{"compound": "Y2NiZn", "space_group": "P21/m", "system": "+1.6% strain along [001], no Poisson relaxation", "method": "mBEEF", "calculated band gap [eV]": 0.0}
{"compound": "NaAg3ZrSe2S2", "space_group": "Cmm2", "method": "r2SCAN0+SOC", "calculated band gap [eV]": 3.1}
{"compound": "MoF6", "space_group": "P-31m", "system": "at a pressure of 2 GPa", "method": "r2SCAN+D3(BJ)", "calculated band gap [eV]": 4.4}
{"compound": "MgGa2SiO6", "space_group": "P-6m2", "method": "LDA", "calculated band gap [eV]": 1.0}
{"compound": "WAs", "space_group": "Cmcm", "system": "-1.5% isotropic strain within the (001) plane", "method": "TM", "calculated band gap [eV]": 0.0}
{"compound": "RaAgSF", "space_group": "P4/nmm", "system": "+3% uniaxial strain along [001], other dimensions held", "method": "HSE06", "calculated band gap [eV]": 2.2}
{"compound": "Mn2AlB2 MAB phase", "space_group": "Cmmm", "system": "-2% uniaxial strain along [001]", "lab value": "unstrained Mn2AlB2 (Cmmm): band gap 0 eV (metallic, no gap)", "method": "HISS", "calculated band gap [eV]": 0.0}
{"compound": "HfNb3O8", "space_group": "R-3m", "system": "+2% biaxial strain in the (0001) plane, other dimensions held", "method": "r2SCAN", "calculated band gap [eV]": 0.0}
{"compound": "C3H5N9", "space_group": "P-1", "method": "HSE06+D3", "calculated band gap [eV]": 4.6}
{"compound": "SrMnSb2", "space_group": "P4/nmm", "system": "+1.5% isotropic strain within the (001) plane", "method": "PBEsol", "calculated band gap [eV]": 0.0}
{"compound": "BaZrPd2Sb2", "space_group": "P-3m1", "system": "-1.5% biaxial strain in the (0001) plane", "method": "PBEsol+DMFT", "calculated band gap [eV]": 0.0}
{"compound": "Y4Hf3Ti3O18", "space_group": "Cm", "method": "r2SCAN0", "calculated band gap [eV]": 5.2}